Computed values

At the PBEsol level, NbPtNi (space group Imm2) shows a formation energy from the elements of -0.5 eV atom⁻¹. According to PBE, Ti2YScO6 (space group P3m1) has a magnetization M of 0.2 Bohr magnetons per atom. According to LDA, Ni3Sn2Bi2 (space group C2/m) ((010) in-plane biaxial strain of -2%) (remark: doubtful: the k-mesh, or the interpolation on it, may be too coarse) has a DOS near E_F (about ±0.2 eV) of 0.429 states/eV per atom. At the WC level, CdAl4O7 (space group C2/c) (remark: doubtful) shows a hole conductivity effective mass (directional harmonic mean) of 1.560 m0. According to PET-MAD-S 1.6 (machine-learned potential), In2GaTe2Se (space group Immm) has a lowest zone-centre optic mode frequency (negative when imaginary) of -82.41 cm-1. At the PBE+D3(BJ) level, NbW2MoSe8 (space group Imm2) (P = 1.5 GPa) shows a lattice parameter a of 3.299 Å, a lattice parameter b of 24.84 Å, a lattice constant c of 5.718 Å, a crystal density of 8.423 g/cm3, a mean nearest-neighbour distance of 2.536 Å and a minimum first-shell coordination distance d_min of Nb of 2.557 Å. At the PET-OMat-S (machine-learned potential) level, Co9PtNi2 (space group P4/mmm) shows a compression modulus of 155 GPa. At the PBEsol level, TiMoN2 (space group P3m1) shows a crystal density of 7.421 g/cm3, a mean nearest-neighbour distance of 2.129 Å, a lattice parameter a of 2.842 Å, a lattice constant c of 16.49 Å and an average nearest-neighbor distance at the 6-coordinate Ti site of 2.113 Å. According to PBEsol, TiSi2O6 (space group C2) has a formation energy from the elements of -2.9 eV atom⁻¹. According to LDA, ZrTi3N4 (space group R-3m) ((0001) in-plane biaxial strain of +1.5%) has a DOS near E_F (about ±0.2 eV) of 0.417 states/eV per atom. At the MACE-MPA-0 (machine-learned potential) level, a 2D sheet of NbZrS2Te2 (under an in-plane biaxial strain of +1.2%) shows a ΔE vs. the undeformed cell of 2.188 meV atom⁻¹ and an average in-plane stress (tensile positive) of 0.732 N/m. According to r2SCAN+D3(BJ), HfPtS4 (space group P3m1) has a formation energy from the elements of -1.2 eV atom⁻¹. According to MACE-MPA-0 (machine-learned potential), NaHZnP2O7 (space group P-1) has a formation energy from the elements of -2.1 eV atom⁻¹. At the LDA level, wurtzite SiC (wurtzite starting geometry) (remark: doubtful: it includes the strain energy of another functional's geometry) shows a formation energy from the elements of -0.3 eV atom⁻¹. Experiment gives SiC (cubic, beta, F-43m) a formation enthalpy of -0.338 eV/atom (298.15 K). According to LDA, CuGaSeTe (space group I4mm) has a V/N of 20 Å3/atom. According to PBEsol, B2 MgAu (space group Pm-3m) has a V/N of 17 Å3/atom. As measured, MgAu (Pm-3m) has a volume of 17.48 Å³/atom (diffraction).